First-principles data

rhombohedral intermetallic Nb$_2$WMo$_2$ (R$\bar{3}$m) (biaxially strained by -3% in the (0001) plane, cell otherwise fixed) was studied in PET-OMAD-S (machine-learned potential), where its strain energy equals 47.31 meV/atom and its average of the two in-plane principal stresses (tension taken as positive) equals -16.73 GPa.
Within r2SCAN, monoclinic zirconium vanadium carbide (ZrVC$_2$) (C2/m) is found to have a density of states within about 0.2 eV of the Fermi energy of 0.433 states/eV per atom.
Within PBEsol, ZrTiCo2As2 (P-4m2) is found to have an elastic constant C$_{13}$ of 108.5 GPa, an elastic constant C$_{33}$ of 301.7 GPa, an elastic constant C$_{44}$ of 88.81 GPa, a Poisson's ratio (Voigt–Reuss–Hill average) of 0.273, a longitudinal sound velocity v$_l$ (polycrystalline) of 6.312 km/s and a transverse wave speed c$_T$ in a polycrystalline solid of 3.529 km/s.
Within LAK, tetragonal Mg$_2$GePBr$_3$ (P4/mmm) (remark: doubtful) is found to have a density of states within about 0.2 eV of the Fermi energy of 0.085 states/eV per atom.
Within PBE, ZrVRe (Imma) is found to have a density of states within about 0.2 eV of the Fermi energy of 0.592 states/eV per atom.
In2GaAlP4 (I-4) was studied in PBE+D3 (remark: doubtful: it includes the strain energy of another functional's geometry), where its ΔH$_f$ equals -0.39 eV per atom.
Within vdW-DF-cx, cubic AlF$_3$ (biaxially strained by -3% in the (001) plane, cell otherwise fixed) (remark: doubtful) is found to have a harmonic average of the effective mass of holes over crystal directions of 2.563 m_e.
Within r2SCAN, trigonal Ga$_2$AlN$_2$P (P3m1) ((0001) in-plane biaxial strain of +0.75%) is found to have a mean atomic volume of 13.9 Å³ per atom.
cubic copper oxide (Cu$_2$O) (Fm$\bar{3}$m) was studied in PBE (remark: doubtful: the cell is unstable against strain in DFT), where its elastic constant C$_{11}$ equals 150.8 GPa, its elastic constant C$_{12}$ equals 104.6 GPa and its elastic constant C$_{44}$ equals -21.93 GPa.
monoclinic yttrium indium nitride (Y$_3$InN$_4$) (C2/m) was studied in HSE06, where its theoretical minimum direct band gap equals 2.382 eV.
When GaN (P63mc) is measured, the volume is 11.52 Å³/atom (diffraction). hexagonal gallium nitride (GaN) (P6$_3$/mmc) was studied in LDA, where its mean atomic volume equals 15.0 Å³ per atom.
Within MACE-MPA-0 (machine-learned potential), rhombohedral intermetallic CaLu$_2$ZrCu$_4$ (R$\bar{3}$m) (-1.5% strain applied along the [0001] axis) is found to have a mean atomic volume of 19.6 Å³ per atom.